{"compound": "silver orthothiophosphate", "space_group": "Pmn21", "system": "Co_Ag defect (site 2 of 2), site fraction 1/12", "method": "PBE0", "theoretical largest gap near EF [eV]": 2.386, "theoretical HOMO-LUMO gap [eV]": 2.386, "total spin magnetic moment of the cell [μ_B]": 2, "largest local spin magnetic moment μ_spin [μ_B]": 1.903, "measured": "undoped Ag3PS4 (Pmn21): band gap 2.43 eV (powder, diffuse reflectance)"}